DFT (r2SCAN) predicts that ZrNbO4 (space group I41md) has a B0 of 223 GPa.
DFT (r2SCAN) gives Y2Ti2O7 (space group P21) a B0 of 172 GPa. Experimentally, Y2Ti2O7 (Fd-3m) has a bulk modulus of 204 GPa (high-pressure X-ray diffraction).
DFT (r2SCAN) gives FeB3 (space group P21/m) a B0 of 284 GPa.
DFT (r2SCAN) gives FeNb5O14 (space group P-1) a B0 of 154 GPa.
DFT (r2SCAN) gives YFe2CAs (space group Cmcm, no. 63) a B0 of 126 GPa.
DFT (r2SCAN) predicts that LiIn2RuO6 (space group R3, no. 146) has a B0 of 142 GPa.
DFT (r2SCAN) gives Y3NiBSe7 (space group P6_3, no. 173) a B0 of 63 GPa.
DFT (r2SCAN) predicts that Mo2TcB2 (space group Cmmm, no. 65) has a B0 of 321 GPa.
r2SCAN+U predicts that Mn2O(PO4) (space group C2/c) has a B0 of 131 GPa.
DFT (r2SCAN) predicts that Ti2VN3 (space group P2/c, no. 13) has a B0 of 277 GPa.
DFT (r2SCAN) gives Hf3P4 (space group I-43d, no. 220) a B0 of 140 GPa.
DFT (r2SCAN) predicts that Li2Co2Rh2Ga5 (space group R-3m) has a B0 of 111 GPa.